DFT results

At the r2SCAN meta-GGA level, rhombohedral VZrCN (R3m) shows a volume per atom of 10.6 A^3/atom.

At the HSE06 hybrid DFT level, BaPdLiGa (R3m) shows a bulk modulus of 40 GPa.

At the r2SCAN+rVV10 level, tetragonal Ti₄TaCo₃ (P4/mmm) (uniaxial strain ∥ [110]: +1.6%) shows a calculated bandgap energy of 0.00 eV.

According to HSE06 hybrid DFT, monoclinic In₃Al₂GaN₆ (C2/m) (remark: without LO-TO splitting) has a highest Γ-point phonon frequency of 637 cm⁻¹.

According to r2SCAN meta-GGA, monoclinic ordered FeAl₁.₅Ga₀.₅ (C2) has a distance from gallium to the closest atom in its first coordination shell of 2.495 Å and a maximum first-shell Ga–neighbour separation r_max of 2.680 Å.

According to r2SCAN meta-GGA, monoclinic K₂HfF₄BrCl (Cm) (at 6 GPa) has a maximum first-shell K–neighbour separation r_max of 2.680 Å and a relative volume change of -18.51 %.

According to DFT (PBEsol), tetragonal TiO₂ (I-4) (at the lattice parameters of GeO₂) has a calculated minimum direct band gap of 4.066 eV. As measured, unstrained TiO2 (anatase, I41/amd) has a smallest direct gap of 3.5 eV.

According to PET-OMAD-S (machine-learned potential), cubic TiNbMo₂ (Fm-3m) has a G_Hill of 35.23 GPa, a Young's modulus E in the Hill approximation of 99.21 GPa, a C11 of 260.6 GPa, a C12 of 139.1 GPa, a C44 of 24.06 GPa and a polycrystalline Poisson's ratio ν (Hill average) of 0.408.

According to HSE06 hybrid DFT, monoclinic La₃NOSe₂ (C2/m) has a calculated bandgap energy of 2.69 eV.

At the HSE06 hybrid DFT level, orthorhombic CoAu₂CuSn₂ (Immm) (uniaxial strain ∥ [100]: -0.75%) (remark: not the ground state; doubtful) shows an E_strain of 0.278 meV atom⁻¹ and a stress along the uniaxial loading direction (positive for tension) of -0.655 GPa.

At the HSE06 hybrid DFT level, scheelite LuNbO₄ (I4₁/a) shows a crystallographic density D_x of 7.697 g/cc, a mean nearest-neighbor separation of 1.935 Å, a length of lattice vector a of 5.137 Å, a c-axis lattice parameter of 10.85 Å and an average distance from Lu to its 8 nearest neighbors of 2.322 Å.

At the r2SCAN meta-GGA level, tetragonal Rh₂ZnAl (P4/mmm) shows a length of lattice vector a of 2.973 Å, a c-axis lattice parameter of 5.978 Å, a crystallographic density D_x of 9.371 g/cc and a mean nearest-neighbor separation of 2.570 Å.

According to PBEsol+SOC, hexagonal IrB (P6₃/mmc) has an E_f of -0.19 eV atom⁻¹.

At the N12 level, SrCaAuP (F-43m) shows a m_h* (harmonic average over directions) of 0.134 mₑ, a G_Hill of 30.73 GPa, a Young's modulus E in the Hill approximation of 77.01 GPa, a C11 of 117.3 GPa and a C12 of 19.31 GPa.

According to HSE06 hybrid DFT, tetragonal La₂AsN (P4/mmm) has a volume per atom of 24.5 A^3/atom.

According to r2SCAN+D3(BJ), α-N (Pa-3) has a calculated bandgap energy of 8.09 eV. In experiments on N2 (Pa-3), the optical gap is 8.5 eV (film, 6 K, VUV absorption).

At the DFT (PBEsol) level, Sc₂CF₂ MXene (P-3m1) (at the lattice parameters of In₂CF₂) shows a lowest optical phonon frequency at Γ (imaginary shown as negative) of 144.8 cm⁻¹.

According to HSE06 hybrid DFT, orthorhombic RbSe (Immm) has a calculated bandgap energy of 2.15 eV.

According to r2SCAN meta-GGA, orthorhombic SrMgGaAl₂ (Imm2) has a mean density of states in a window of roughly ±0.2 eV centred on E_F of 0.247 states/eV per atom, a free-carrier plasma energy averaged over all directions of 4.286 eV and a direction-averaged ρλ of 22.41 10⁻¹⁶ Ω m².

At the PET-OMat-S (machine-learned potential) level, orthorhombic AgAlTe₂ (Pmn2₁) (under biaxial strain of -1.6% in the (100) plane) (remark: without LO-TO splitting) shows a highest Γ-point phonon frequency of 340 cm⁻¹.

At the DFT (PBEsol) level, hexagonal CdAgBi (P6₃mc) (at the lattice parameters of SrAgBi) (remark: without LO-TO splitting) shows a highest Γ-point phonon frequency of 131 cm⁻¹.

According to HSE06 hybrid DFT, ScCu2In3 (P6/mmm) has a C33 of 142.3 GPa, a C44 of 39.13 GPa, a polycrystalline Poisson's ratio ν (Hill average) of 0.301, an aggregate compressional wave velocity V_P of 4.123 km/s, a transverse sound velocity v_t of the polycrystalline aggregate of 2.198 km/s and a θ_D from the mean sound velocity of 269.2 K.

According to DFT (PBEsol), monoclinic In₃Al₃GaSbAs₆ (Cm) has a volume per atom of 25.7 A^3/atom.

At the PBEsol+D3(BJ) level, trigonal ordered ZnS₀.₂₅Se₀.₂₅Te₀.₅ (P3m1) (remark: without LO-TO splitting) shows a highest Γ-point phonon frequency of 341 cm⁻¹.